First-principles data

- CsScHgF6 in P312: TASK calculated max. energy gap near EF 4.997 eV, calculated ε(lowest unoccupied) − ε(highest occupied) 4.997 eV
- Hg3MgTe4 in Pmn21, orthorhombic: GW (G0W0@r2SCAN) calculated max. energy gap near EF 0.662 eV, calculated ε(lowest unoccupied) − ε(highest occupied) 0.662 eV
- cupric molybdate-III, substitutional selenium on the copper site (SeCu), sublattice concentration 1/4: HISS (remark: not the ground state; doubtful) calculated max. energy gap near EF 1.339 eV
- NbOBrI2 in C2/m, monoclinic, substitutional molybdenum on the niobium site (MoNb), sublattice concentration 1/6: HSE06 calculated max. energy gap near EF 1.290 eV, calculated ε(lowest unoccupied) − ε(highest occupied) 1.290 eV, total magnetization of the cell 1 μ_B, largest atomic spin magnetic moment 0.846 μ_B
- PdCs2Te2 in Pbam, orthorhombic, neutral vacant tellurium site (VTe), 30-atom simulation cell: LDA calculated max. energy gap near EF 0.350 eV, calculated ε(lowest unoccupied) − ε(highest occupied) 0.350 eV
- YGe2TaO8 in I-4m2: DSH calculated max. energy gap near EF 6.465 eV, calculated ε(lowest unoccupied) − ε(highest occupied) 6.465 eV
- VNCl4 in P-1, triclinic, neutral vacant nitrogen site (Va(N)), 36-atom simulation cell: DD-r2SCANH calculated max. energy gap near EF 3.026 eV, calculated ε(lowest unoccupied) − ε(highest occupied) 3.026 eV, total magnetization of the cell 1 μ_B, largest atomic spin magnetic moment 1.007 μ_B
- NaZnSO4F in C2/c, neutral S vacancy, 32-atom cell: r²SCAN calculated max. energy gap near EF 1.914 eV, calculated ε(lowest unoccupied) − ε(highest occupied) 1.914 eV
- Bi2Sb2SeTe5 in C2/m, monoclinic, substitutional tin on the bismuth site (SnBi), sublattice concentration 1/6: r2SCAN+rVV10 calculated max. energy gap near EF 0.258 eV, calculated ε(lowest unoccupied) − ε(highest occupied) 0.000 eV
- scheelite-type scandium orthovanadate, substitutional antimony on the scandium site (Sb(Sc)), sublattice concentration 1/4: r²SCAN calculated max. energy gap near EF 1.532 eV, calculated ε(lowest unoccupied) − ε(highest occupied) 1.532 eV; vs measured: undoped ScVO4 (I41/amd): optical gap 3.49 eV (77 K, lowest band of the luminescence excitation spectrum)
- Zn7CdS6Te2 in Cm, monoclinic, neutral interstitial lithium (Li(i)), 32-atom simulation cell: HSE06 calculated max. energy gap near EF 1.650 eV, calculated ε(lowest unoccupied) − ε(highest occupied) 0.000 eV
- In3Al3N5P in Cm, neutral Al vacancy (site 2 of 3), 36-atom cell: r2SCAN+rVV10 calculated max. energy gap near EF 1.087 eV, calculated ε(lowest unoccupied) − ε(highest occupied) 0.000 eV